DFT results

crystal & symmetry & system & experiment & method & volume per atom [Å^3/atom] \\
\hline
Ag & - & under biaxial strain of -1.5% in the (001) plane & unstrained Ag (Fm-3m): volume = 17.05 Å³/atom (293 K, diffraction) & CHGNet 0.3.0 (machine-learned potential) & 17.8 \\
SrBi2O6 & P-31m & - & volume = 15.77 Å³/atom (diffraction) & GGA-PBEsol & 16.0 \\